Pd3Nb2S8 (Pbam) by r²SCAN => E$_f$ -0.84 eV/atom
ZrTiNb$_2$N$_4$ (No. 12), +2% uniaxial strain along [100], other dimensions held by PBEsol => DOS within ~0.2 eV of E$_F$ 0.367 states/eV per atom
cubic SrVO$_3$, spins alternating (111) planes by PBE => average volume per atom 11.5 Å^3/atom; vs measured: SrVO3 (Pm-3m): volume 11.35 Å³/atom (diffraction)
CoCuAl$_6$ (No. 187) by PBEsol (remark: doubtful: it includes the strain energy of another functional's geometry) => E$_f$ -0.14 eV/atom
TiNb$_2$TaC$_4$ (No. 10) by PBE => average volume per atom 11.0 Å^3/atom
HgAs$_2$O$_6$ (No. 162), +0.75% biaxial strain in the (0001) plane by HSE06@PBE => theoretical bandgap energy 2.27 eV
In2PAs (P-4m2), +2% uniaxial strain along [001], other dimensions held by HSE06 => theoretical bandgap energy 0.56 eV
ordered AlP$_{0.5}$Sb$_{0.5}$ (No. 115), +1.2% shear strain between [110] and [001] by r2SCAN+D3(BJ) => strain energy E$_s$ 0.544 meV atom⁻¹, shearing stress (τ) 0.616 GPa
Y$_2$Se$_2$HI (No. 25) by PET-MAD-S 1.6 (machine-learned potential) => E$_f$ -1.74 eV/atom
ScLuBiAlO$_6$ (No. 146) by PBE (remark: without LO-TO splitting) => top zone-centre optical mode 642 1/cm
Sr$_3$SmV$_2$O$_9$ (No. 194) by PBE+U => E$_f$ -3.03 eV/atom
Mg2LaCu9 (P63/mmc) by r2SCAN+D3(BJ) (remark: doubtful: it includes the strain energy of another functional's geometry) => E$_f$ -0.13 eV/atom